orthorhombic chromium trioxide (Pnma, orthorhombic) by r2SCAN+rVV10 -> energy of formation -1.62 eV/atom; vs measured: CrO3 (Ama2): formation enthalpy -578 kJ/mol, or -1.5 eV/atom (298 K)
tetragonal SrSm2Se4 (I-42d, tetragonal) by HSEsol -> density 6.76 g/cm³, energy above competing phases 6 meV/atom
triclinic LiZn3AlO8H8Br4Cl2 (P1, triclinic) by r2SCAN+rVV10 -> energy of formation -1.34 eV/atom
CaTi4O8 (P-1) by r2SCAN+U -> bulk modulus 90 GPa
monoclinic As2SeS2 (P21/c, monoclinic) by hybrid DFT (HSE06) -> calculated band gap 1.79 eV; vs measured: As2SeS2 (amorphous): optical gap 1.79 eV (298 K, glass; edge at 15% transmission, 0.178 cm thick (absorption about 8 cm-1), optical transmission)
cubic Pd3ZnIn4 (Im-3m, cubic) by r2SCAN+rVV10 -> density 10.01 g/cm³, cohesive energy 3.58 eV/atom, states at Fermi level 0.266 per eV per atom
rhombohedral PbBi2Se4 (R-3m, rhombohedral) by HSE06+D3 (remark: without spin-orbit coupling) -> calculated band gap 0.70 eV; vs measured: band gap 0.32 eV
Ir2SnP2Te (Pc) by hybrid DFT (HSE06) -> energy of formation -0.62 eV/atom
trigonal InSiAsO6 (P312, trigonal), temperature: 300 by DFT (r2SCAN) -> lattice thermal conductivity along c at 300 K by the Boltzmann equation in r2SCAN 17.69 W/(m K)
triclinic Pb3BiNiNb3O13 (P1, triclinic) by hybrid DFT (HSE06) -> calculated least direct gap 1.89 eV
Ca4SnTe5 (I4/mmm) by r2SCAN+rVV10 -> bulk modulus 43 GPa
monoclinic magnesium dimolybdate (P21/c, monoclinic) by r2SCAN+U -> volume 15.8 Å³/atom; vs measured: volume 15.68 Å³/atom (diffraction)
MgMnV(BO3)2 (Pnn2) by DFT (r2SCAN) -> density 3.83 g/cm³, energy above competing phases 55 meV/atom, cohesive energy 6.05 eV/atom
rhombohedral Ti2MoC2N (R-3m, rhombohedral) by DFT (r2SCAN) -> energy of formation -1.06 eV/atom
Mo4O11F (Pc) by r2SCAN+U -> shear modulus 44 GPa, Young's modulus 94 GPa
rhombohedral YInS2 (R-3m, rhombohedral), wavelength: 355, thickness: 2000, diameter: 50, bias: 3, gap: HSE06, bands: semilocal by HSE06, with r2SCAN's spin-orbit correction -> calculated band gap in the photodiode 1.52 eV
tetragonal beryllium telluride (P42/mnm, tetragonal) by DFT (r2SCAN) -> shear modulus 26 GPa, Young's modulus 68 GPa
tetragonal GdYO2Te (I4mm, tetragonal) by Meep, on r2SCAN with the gap of HSE06 -> wire-grid extinction ratio at 193 nm 25.6 dB, wire-grid transmittance at 193 nm 29 %
GaSiSb (P41212), (001) surface by DFT (r2SCAN) -> surface energy 0.78 J/m2
LaPd (Pm-3m), (110) surface by DFT (r2SCAN) -> work function 2.61 eV
monoclinic GeIr2Te3 (P21, monoclinic), temperature: 300 by Boltzmann equation in r2SCAN+rVV10 (remark: without scattering by electrons) -> mean lattice thermal conductivity in r2SCAN with dispersion forces at 300 K 15.2 W/(m K), lattice thermal conductivity in its worst direction at 300 K by the Boltzmann equation in r2SCAN 14.02 W/(m K), ratio of the best direction's lattice thermal conductivity to the worst's at 300 K by the Boltzmann equation in r2SCAN 1.14
rhombohedral Li5SrMgBi2Sb (R3m, rhombohedral) by HSE06+D3 -> energy of formation -0.80 eV/atom
monoclinic AlSbSe (Pm, monoclinic) by DD-r2SCANH with spin-orbit coupling -> excess of the least direct gap over the band gap by DD-r2SCANH 0.68 eV
trigonal WBSe3 (P-3m1, trigonal) by TASK -> calculated excess of the least direct gap over the band gap in TASK 0.27 eV